r2SCAN+SOC gives tetragonal Hf1 N3 Ru1 Ti1 (I4mm) a cell volume per atom of 10.5 Å3/atom. GGA-PBEsol predicts that tetragonal K2 Se4 Tl1 V1 (I-42m) (remark: doubtful) has a static k value of 14.5. r2SCAN+D3(BJ)-ATM gives monoclinic K1 Na2 O1 P1 S3 (Cm) (+4.5% biaxial strain in (001), no Poisson relaxation) an average ε∞ of 3.077 and a zero-frequency electronic refractive index (directional average) of 1.754. rVV10 predicts that 3R-tungsten disulfide has a cell volume per atom of 18.6 Å3/atom. In the lab, WS2 (R3m) shows a volume of 17.74 Å³/atom (diffraction).